DFT results

HfPt3S2Se6 (No. 8), point defect Se_S⁰ (next to 1 Hf and 2 Pt), 24-atom supercell, elemental reference states by r2SCAN+D3(BJ) => defect formation energy 0.26 eV
RbMgSbBr6 (No. 149) by PBEsol => calculated max. energy gap near EF 3.011 eV, calculated electronic gap between occupied and empty levels 3.011 eV
trirutile nickel tantalate, point defect Bi_Ta, 1/8 substitution by r2SCAN+rVV10 => net μ_spin per cell 8 Bohr magnetons, largest single-site spin moment (m_max) 1.686 Bohr magnetons
La2Pt3HfGe4 (No. 21), point defect Sb_Ge (site 1 of 3), 1/12 substitution by r2SCAN => near-Fermi-level density of states (DOS, window half-width ≈ 0.4 eV) 0.340 states/eV per atom
(0 0 1) Ca2Pd6Ga surface (No. 12), 17.6 Å thick by PBEsol => calculated electronic band gap 0.00 eV
K4Ta3BiO12 (No. 229), point defect V_Ta⁰, supercell of 40 atoms by r2SCAN => average outward relaxation of the first-neighbor shell around the defect 0.105 Å, max. displacement of host atoms 0.121 Å
SrRu2O6 (P-31m), (11-20) surface, 10.5 Å film by TM => workfunction 4.97 eV
HfU3N4 (Pm-3m) by HISS => near-Fermi-level density of states (DOS, window half-width ≈ 0.4 eV) 0.344 states/eV per atom, spin polarization near the Fermi level 3.09 %, largest single-site spin moment (m_max) 1.809 Bohr magnetons
Hf2Ti2N (No. 65) by r2SCAN => near-Fermi-level density of states (DOS, window half-width ≈ 0.4 eV) 0.731 states/eV per atom
YScAu2Ge2 (No. 156) by r2SCAN => formation enthalpy -0.86 eV per atom
GaAlSe3 (No. 12), freestanding sheet, layer number N = 1 by vdW-DF-C09 => ionization potential (IP) 6.21 eV
Mo2PtAl9 (No. 146), point defect Zn_Al (site 3 of 5), 1/36 substitution by r2SCAN => substitution energy E_sub 0.56 eV
Cu2CdSnS3Se (No. 8), point defect Al_Sn, 1/4 substitution by r2SCAN => calculated max. energy gap near EF 0.456 eV, calculated electronic gap between occupied and empty levels 0.000 eV
bandylite (H4CuBO4Cl), point defect Cl_Cu⁰, supercell of 44 atoms by TASK => largest single-site spin moment (m_max) 0.742 Bohr magnetons
HfPtNiZn (No. 216), point defect V_Pt⁰, 32-atom supercell, elemental reference states by r2SCAN+SOC => defect formation energy 2.18 eV
Ba2Sb2O7 (No. 63) by AM05 (remark: doubtful: it includes the strain energy of another functional's geometry) => formation enthalpy -1.88 eV per atom
rock-salt uranium arsenide by MS-PBEl => volume 23.4 Å3/atom [experiment: volume 23.96 Å³/atom (diffraction)]
Hf6NbC4N3 (Cm), neutral Hf vacancy (site 5 of 6), 42-atom cell, from the pure elements by PBEsol => defect formation energy 6.02 eV
La2VAsO8 (No. 119) by PET-MAD-S 1.6 (machine-learned potential) => volume 15.1 Å3/atom
Co2Al5 (P63/mmc) by LDA (remark: doubtful: it includes the strain energy of another functional's geometry) => formation enthalpy -0.48 eV per atom [experiment: formation enthalpy -70 kcal/mol (hexagonal)]
Mo3VS6Se2 (No. 8), neutral vanadium self-interstitial, supercell of 24 atoms by PBEsol+DMFT => largest paramagnetic-state d-shell local moment at long times 2.664 Bohr magnetons, largest instantaneous d-shell magnetic moment 2.906 Bohr magnetons
YHfCoAs2 (No. 186) by r2SCAN => unit-cell edge length a 4.037 Å, unit-cell parameter c 13.25 Å
Cs4N6BrCl (No. 65) by PET-MAD-S 1.6 (machine-learned potential) => formation enthalpy -0.90 eV per atom
Ca2OsInO6 (P21/c), neutral F interstitial, 40-atom cell, from the pure elements by HSE06 (remark: not the ground state; doubtful: it includes the strain energy of another functional's geometry) => defect formation energy 0.24 eV
(1 0 1) RuRh2Ga3 surface (No. 123), 8.5 Å thick by PET-MAD-S 1.6 (machine-learned potential) => surface energy γ 2.17 J/m²
MgPb2Se3 (P-3m1), S substituting for Se (site 3 of 4), 1 in 18 by WC => calculated max. energy gap near EF 0.295 eV, calculated electronic gap between occupied and empty levels 0.295 eV
ilmenite CdSnO3 (R-3), Ru substituting for Sn, 1 in 8 by PBEsol+SOC => net μ_spin per cell 2.055 Bohr magnetons, largest single-site spin moment (m_max) 1.451 Bohr magnetons, magnitude of the largest atomic orbital magnetic moment 0.028 Bohr magnetons
AlInGa3P5 (No. 8) by r2SCAN => mh* (harmonic average over directions) 0.252 m_e, alloy formation enthalpy from the Imm2 parent compounds In2Ga3P5 and Al2Ga3P5 2.254 meV per atom
Na2Li2HfO4 (No. 12) by BEEF-vdW => conduction-band effective mass 0.58 m_e
(0 1 0) In2Au2Sn surface (No. 11), 4.7 Å thick by HSE06 => calculated electronic band gap 0.00 eV
RhPtGe2 (Pmn21) by vdW-DF3-opt1 => near-Fermi-level density of states (DOS, window half-width ≈ 0.4 eV) 0.252 states/eV per atom
Hf2Mn3Ga (P63/mmc), Al substituting for Ga, 1 in 6 by optB88-vdW => near-Fermi-level density of states (DOS, window half-width ≈ 0.4 eV) 1.016 states/eV per atom